trigonal In8N3As4Bi in P3m1, trigonal by r2SCAN => calculated energy gap 0.0 eV
monoclinic C5FeO5 in C2/c, monoclinic, biaxial ε_∥ = +1.2%, (100) plane by HSE06+D3 => longest C bond length in the first coordination shell 1.147 angstrom
CoNiAgAl3 in I4/mmm by PBEsol+DMFT => calculated energy gap 0.0 eV
SnCl3Br in Pmn21, at 2 GPa by rev-vdW-DF2 => calculated minimum direct band gap 2.274 eV
cubic MnFe in Pm-3m, cubic by RPA@PBEsol (remark: doubtful: it includes the strain energy of another functional's geometry) => total energy with respect to the CuPt structure type -51.17 meV atom⁻¹
trigonal Hf2TiNb3C2 in P3m1, trigonal by PET-OMat-S (machine-learned potential) => heat of formation -0.3 eV per atom
trigonal CaAl2SnO6 in P-3m1, trigonal by MACE-MPA-0+D3(BJ) (machine-learned potential) (remark: without LO-TO splitting) => highest phonon wavenumber at q = 0 (without LO–TO splitting) 871 cm⁻¹
tetragonal Nb5MnRh4 in P4/mmm, tetragonal by PET-OMat-S (machine-learned potential) => heat of formation -0.3 eV per atom
trigonal NiPdAu2In in P3m1, trigonal by mTASK => density of states within about 0.4 eV of the Fermi energy 0.536 states/eV per atom
rhombohedral Co2PtAl4 in R3m, rhombohedral, R3m ordered phase, 50% dissimilar pairs by LDA => density of states within about 0.4 eV of the Fermi energy 0.470 states/eV per atom
triclinic Ca2CrN3 in P-1, triclinic by GAM => cell volume per atom 14 Å3/atom [observed: volume 13.78 Å³/atom (173 K, diffraction)]
orthorhombic InGeTe2 in Imma, orthorhombic by PBEsol => heat of formation -0.2 eV per atom
orthorhombic InWN3 in Pmc21, orthorhombic, biaxial ε_∥ = +3%, (001) plane by HSE06 => optical absorption threshold at 10 per micron 2.524 eV, R(589 nm) 35.48 %, n(589 nm) 3.945, 589 nm extinction coefficient 0.065, n(193 nm) 1.983, 193 nm extinction coefficient 1.874
Na2InGaSe4 in Amm2 by r2SCAN => heat of formation -1.0 eV per atom
rocksalt BaS, biaxial ε_∥ = +0.8%, (111) plane by PBEsol => calculated energy gap 2.0 eV [observed: unstrained BaS (Fm-3m): band gap 4.0 eV]
orthorhombic Ge2C3 in Imma, orthorhombic by HISS => calculated energy gap 0.0 eV